tetragonal Co2TeO6 [P4_2/mnm, no. 136]
functional: r2SCAN+U
frequency of the highest phonon mode: 814 cm^-1
DOS-weighted average phonon frequency ω_av: 456 cm^-1
θ_D (from mean phonon frequency): 875 K
widest gap in the phonon density of states: 131 cm^-1
ZPE: 84.9 meV/atom
specific heat capacity at constant volume c_V (T = 298 K): 0.441 J/(g K)

tetragonal LaRuGe3 [I4mm, no. 107]
functional: r²SCAN
transition temperature T_c calculated with μ* set to 0.10: 0.43 K
transition temperature T_c calculated with μ* set to 0.16: 0.00 K

rhombohedral NaBa3TaS6 [R-3c, no. 167], at 600 kelvin
functional: r2SCAN+rVV10
median mean free path Λ of thermal energy carriers: 16 nm
v_median of heat-carrying phonons: 2.2 km s⁻¹
τ_median of heat-conducting phonons: 7.0 ps

erniggliite (Tl2SnAs2S6)
functional: r2SCAN and r2SCAN+rVV10
low-frequency dielectric constant: 17.0

orthorhombic Mg2Si (magnesium silicide) [Pnma, no. 62]
functional: r2SCAN + spin-orbit coupling
remark: The undoped crystal's own electrons and holes change the coefficient by 10 μV/K or more up to 10²¹ per cm³ at 300 K, up to 10²¹ at 600 K and up to 10²¹ at 900 K, and the second set's often at heavier doping and lower temperature too. Those values hang on the overlap, and on giving electrons and holes the same relaxation time. r2SCAN can close a real gap
undoped conductivity σ along lattice vector a divided by scattering time τ at 300 K: 120 ×10¹⁸ per Ω m s
undoped conductivity σ along lattice vector a divided by scattering time τ at 600 K: 130 ×10¹⁸ per Ω m s
undoped conductivity σ along lattice vector a divided by scattering time τ at 900 K: 130 ×10¹⁸ per Ω m s
intrinsic σ/τ along b at 300 K: 100 ×10¹⁸ per Ω m s
intrinsic σ/τ along b at 600 K: 110 ×10¹⁸ per Ω m s
intrinsic σ/τ along b at 900 K: 120 ×10¹⁸ per Ω m s

orthorhombic Na3MoO3N [Pmn2_1, no. 31]
functional: r²SCAN
volume per atom: 15.7 Å³/atom
measured: volume 15.96 Å³/atom (diffraction)

trigonal SrTiTeO6 [P-31c, no. 163]
functional: r²SCAN
Sr-projected mean phonon frequency: 124 cm^-1
Ti-projected mean phonon frequency: 314 cm^-1
Te-projected mean phonon frequency: 248 cm^-1
O-projected mean phonon frequency: 455 cm^-1

Y2CuGa3 [P3m1]
functional: r²SCAN
a-axis plasma energy: 2.9 eV
plasma energy along the c axis: 1.4 eV